Calculated properties

1. Pb2CdCl6 [I4/mmm]: HSE06@PBE computed Eg 3.28 eV
2. Al2LuScO6 [P-3m1], shear strain of +0.75% between the [0001] and [1-100] directions: SCAN computed Eg 4.60 eV
3. AlSb [F-43m]: DFT (LDA) computed Eg 1.15 eV [experiment: band gap = 1.6 eV]
4. ZrHfSr2O6 [P4/mbm], (001) in-plane biaxial strain of +2.4%, no out-of-plane cell relaxation: HSE06@PBE computed Eg 5.47 eV